First-principles data

compound & space group & case & theory & remark & result & experimental value \\
\hline
GeSb$_2$Se$_2$Te$_2$ & R$\bar{3}$m, #166 & (10$\bar{1}$1) facet, 7.1 Å thick layer & r2SCAN & - & E$_{vac}$ − E$_F$ 4.62 eV & - \\
MnW$_3$B$_8$ & Pm, #6 & - & LDA & - & calculated VBM–CBM gap 0.00 eV & - \\
Mg$_2$NiCu$_3$ & R$\bar{3}$m, #166 & neutral V$_\text{Mg}$ center, 24-atom host supercell, chemical potentials taken from the elemental phases & r2SCAN & - & defect formation energy 1.83 eV & - \\
V$_3$Pd$_4$ & P6/mmm, #191 & neutral v$_\text{V}$ center, Pd-rich environment, 28 atoms per supercell & r2SCAN+SOC & doubtful: it includes the strain energy of another functional's geometry & defect formation energy 1.13 eV & - \\
A15 Nb$_3$Si & Pm$\bar{3}$n, #223 & - & r2SCAN & - & density of electronic states g(E) within roughly 0.4 eV on either side of the Fermi level 1.028 states/eV per atom & - \\
calcium hexafluorotitanate & R$\bar{3}$, #148 & neutral V$_\text{Ca}$ center, supercell of 32 atoms & PBEsol & - & total magnetic moment per cell 2 Bohr magnetons; maximum local spin moment 0.159 Bohr magnetons & - \\
monoclinic gadolinium niobate & - & Zr$_\text{Nb}$ center, substituted fraction x = 1/4 & HSE06 & - & calculated largest eigenvalue gap in the neighborhood of the Fermi level 4.445 eV; calculated energy separation between the highest filled and lowest empty states 0.321 eV; total magnetic moment per cell 27 Bohr magnetons; maximum local spin moment 6.935 Bohr magnetons & undoped GdNbO4 (monoclinic fergusonite, C2/c): band gap 4.93 eV (powder, UV-vis diffuse reflectance) \\
CsThS$_2$F & P2$_1$/m, #11 & (010) facet, 4.2 Å thick layer & HSE06 & - & ⟨d$_{NN}$⟩ 2.518 Å; separation of the film's two opposite outermost atomic planes 3.542 Å; shortest interatomic distance 2.178 Å & - \\
Mg$_2$CdZn$_2$Te$_5$ & I$\bar{4}$m2, #119 & (100) facet, 6.7 Å thick layer & PBEsol & - & VBM depth below vacuum 5.28 eV & - \\
U$_2$Fe$_2$Sn & P4/mbm, #127 & (100) facet, 7.2 Å thick layer & SOGGA & - & density of electronic states g(E) within roughly 0.2 eV on either side of the Fermi level 1.763 states/eV per atom; near-E$_F$ spin polarization 21.60 %; maximum local spin moment 1.468 Bohr magnetons & - \\
CsCl-type DyCd & - & (110) facet, 7.9 Å thick layer & PBEsol & - & E$_{vac}$ − E$_F$ 3.46 eV & - \\
monoclinic V$_6$C$_5$ & C2/m, #12 & (110) facet, 8.4 Å thick layer & r2SCAN & - & ⟨d$_{NN}$⟩ 1.928 Å; separation of the film's two opposite outermost atomic planes 7.383 Å; shortest interatomic distance 1.882 Å & - \\